YTiF$_{6}$ [Fm$\bar{3}$m], -1% isotropic strain within the (110) plane | DFT-r2SCAN (remark: doubtful: the cells may be in different spin or electronic states, so their differences needn't come from the stated change) | E(ε) − E(0): -28.74 meV/atom | average in-plane stress (σ$_{xx}$ + σ$_{yy}$)/2 (tensile > 0): -1.366 GPa
HfZrTi2O8 [P-42m] | DFT-PBEsol | median energy of optical excitations: 6.215 eV
Ta$_{7}$Fe [Im$\bar{3}$m] | MS-B86bl | average DOS within approximately ±0.2 eV of the Fermi level: 1.153 states/eV per atom
Sc$_{6}$AsN$_{5}$ [P31m] | DFT-r2SCAN | electron band mass: 1.04 m0
B2NAs, sheet | DFT (LDA) | CBM depth below vacuum: 4.25 eV
Rh$_{2}$Al$_{3}$In$_{3}$ [Pmc2$_{1}$], pressure: 6 GPa | DFT-PBEsol | average DOS within approximately ±0.4 eV of the Fermi level: 0.350 states/eV per atom
FeB-type ZrGe, pressure: 4 GPa | DFT-r2SCAN | volume per atom: 18.3 Å³/atom
TiMoCo$_{3}$Pt$_{3}$ [P$\bar{4}$m2] | TM | magnetic moment per atom: 0.43 μB per atom
HfNbGaC [P$\bar{6}$m2] | DFT-HSE06 | formation enthalpy: -0.78 eV per atom
MgCePt$_{2}$P$_{2}$ [P$\bar{3}$m1] | PET-OMat-S (machine-learned potential) | lowest zone-center optical phonon frequency (negative if imaginary): 59.55 cm⁻¹
Sc$_{3}$CoIn [P6$_{3}$/mmc], under uniaxial strain of -2.4% in the [1$\bar{1}$00] direction | MS2 | calculated energy gap: 0.00 eV
MnFeCo$_{4}$Ga$_{2}$ [R$\bar{3}$m], ordering with R$\bar{3}$m symmetry, 50% of pairs unlike | BEEF-vdW | calculated energy gap: 0.00 eV
Nb3W5 [Im-3m], -1.2% biaxial strain in the (001) plane | DFT-HSE06 | volume per atom: 16.2 Å³/atom
Ag$_{4}$In$_{3}$Sn$_{2}$Sb [P3m1] | DFT (LDA) | calculated energy gap: 0.00 eV
MgGeO$_{3}$ [Pbca], -2.25% isotropic strain within the (001) plane | CAM-B3LYP (remark: without LO-TO splitting) | highest optical phonon frequency at Γ: 953 cm⁻¹; vs lab value: unstrained MgGeO3 (Pbca): highest zone-centre phonon = 903 cm⁻¹ (powder, micro-Raman spectroscopy)
Fe$_{3}$PtNi$_{4}$ [Pmmm] | PET-OMat-S (machine-learned potential) | arithmetic mean of the Voigt and Reuss shear moduli: 81.63 GPa | Hill-averaged Young's modulus: 211.7 GPa | isotropic Poisson ratio (VRH): 0.297 | aggregate compressional wave velocity V$_{P}$: 5.206 km/s | polycrystalline transverse sound velocity: 2.798 km/s | θ$_{D}$ from the mean sound velocity: 407.5 K
In4GaP3As2 [Imm2], +1% biaxial strain in the (001) plane | DFT-PBEsol (remark: doubtful: the gap is so narrow that the bands may be crossed or inverted) | calculated energy gap: 0.14 eV
PtCo$_{2}$GeSi$_{2}$ [Amm2] | PET-OMat-S (machine-learned potential) | lowest zone-center optical phonon frequency (negative if imaginary): 25.88 cm⁻¹
Sr$_{2}$PtNiO$_{6}$ [R$\bar{3}$], -1.5% isotropic strain within the (11$\bar{2}$0) plane | DFT-PBEsol | volume per atom: 11.5 Å³/atom
ScOCl [Pmmn] | HSE06+D3(BJ) | calculated energy gap: 6.00 eV
CsCl-type CaO | DFT-PBEsol | volume per atom: 12.0 Å³/atom; vs lab value: CaO (Fm-3m): volume = 13.95 Å³/atom (298 K, diffraction)
Ti3Ru5 [P4/mmm] | DFT-PBEsol | volume per atom: 14.1 Å³/atom
URh2Si2 [I4/mmm, No. 139] | DFT-PBEsol | average DOS within approximately ±0.4 eV of the Fermi level: 1.447 states/eV per atom | highest spin magnetic moment among all atomic sites: 1.632 μ_B; vs lab value: ordered moment = 2 μB (ThCr2Si2 type, for U)
AuP$_{3}$O$_{8}$ [C2/m] | DFT-PBEsol | lowest zone-center optical phonon frequency (negative if imaginary): -95.44 cm⁻¹ | average high-frequency dielectric constant: 2.973 | R at 589 nm: 8.221 % | n at 589 nm: 1.804 | extinction coefficient k at 589 nm: 0.000 | n at 193 nm: 2.232